{"compound": "InAl2PAs2", "space_group": "#119", "method": "PET-OMat-S+D3(BJ) (machine-learned potential)", "elastic tensor component C44 [GPa]": 44.88, "isotropic Poisson ratio (VRH)": 0.290, "empirical-model Hv [GPa]": 5.219, "polycrystalline P-wave velocity [km s⁻¹]": 5.333, "vt (polycrystal) [km s⁻¹]": 2.901, "elastic-constant Debye temperature TD [K]": 336.1}
{"compound": "cristobalite-type boron arsenate", "space_group": "#82", "system": "pressurized to 2.5 GPa", "method": "LDA", "electron effective mass m* [m_e]": 0.63}
{"compound": "gamma titanium monoaluminide", "system": "pressurized to 6 GPa", "method": "PBE", "D(E) averaged from about 0.2 eV below to about 0.2 eV above EF [states/eV per atom]": 0.881, "Fermi-surface average of vF [10⁵ m/s]": 3.776}
{"compound": "zinc-blende GaP", "space_group": "F-43m", "method": "LDA", "hole effective mass (harmonic mean over directions) [m_e]": 0.197, "experiment": "hole mass = 0.6 m_e (single value)"}
{"compound": "rock-salt SrTe", "space_group": "Fm-3m", "system": "+1.2% biaxial strain in the (111) plane", "method": "PBEsol", "VRH shear modulus G [GPa]": 21.32, "VRH Young's modulus [GPa]": 52.86, "E_strain [meV atom⁻¹]": 1.770, "mean in-plane normal stress in the tension-positive convention [GPa]": 0.665, "isotropic Poisson ratio (VRH)": 0.240}
{"compound": "3R-WS2", "space_group": "R3m", "method": "rev-vdW-DF2", "elastic tensor component C33 [GPa]": 47.36, "elastic tensor component C44 [GPa]": 16.82, "isotropic Poisson ratio (VRH)": 0.213}
{"compound": "GaAl2As2Sb", "space_group": "#119", "method": "PET-OMat-S (machine-learned potential)", "VRH shear modulus G [GPa]": 33.54, "VRH Young's modulus [GPa]": 84.12, "elastic tensor component C11 [GPa]": 108.1, "elastic tensor component C12 [GPa]": 21.48, "elastic tensor component C13 [GPa]": 41.58, "elastic tensor component C33 [GPa]": 87.48}
{"compound": "MgZnO2", "space_group": "#115", "system": "(100) plane strained biaxially by -1.6%", "method": "PBEsol", "electron effective mass m* [m_e]": 0.26}
{"compound": "alpha-titanium", "space_group": "#194", "system": "(0001) plane strained biaxially by -0.8%", "method": "PBEsol", "D(E) averaged from about 0.2 eV below to about 0.2 eV above EF [states/eV per atom]": 1.061, "Fermi-surface average of vF [10⁵ m/s]": 2.761, "isotropically averaged Drude plasma energy [eV]": 3.922, "Drude ħω_p (ab-plane component) [eV]": 3.852, "Drude plasma energy ħω_p along the c axis [eV]": 4.057, "directionally averaged resistivity–mean free path product [10⁻¹⁶ Ω m²]": 11.37, "experiment": "unstrained Ti (P63/mmc): plasma energy = 2.52 eV (Drude fit by eye to infrared optical constants)"}
{"compound": "Li2CaPbO4", "space_group": "#121", "system": "in the Li2CaGeO4 lattice", "method": "HSE06@PBE", "calculated direct gap Eg,dir [eV]": 3.179}
{"compound": "body-centered cubic elemental tantalum", "system": "pressurized to 16 GPa", "method": "PBEsol", "mean atomic volume [Å³/atom]": 16.5, "experiment": "Ta (Im-3m) at ambient pressure: volume = 18.06 Å³/atom (diffraction)"}
{"compound": "RhIrAgCu", "space_group": "#156", "method": "PET-MAD-S 1.6 (machine-learned potential)", "lowest ω_opt(Γ) (< 0 if imaginary) [cm^-1]": 60.21}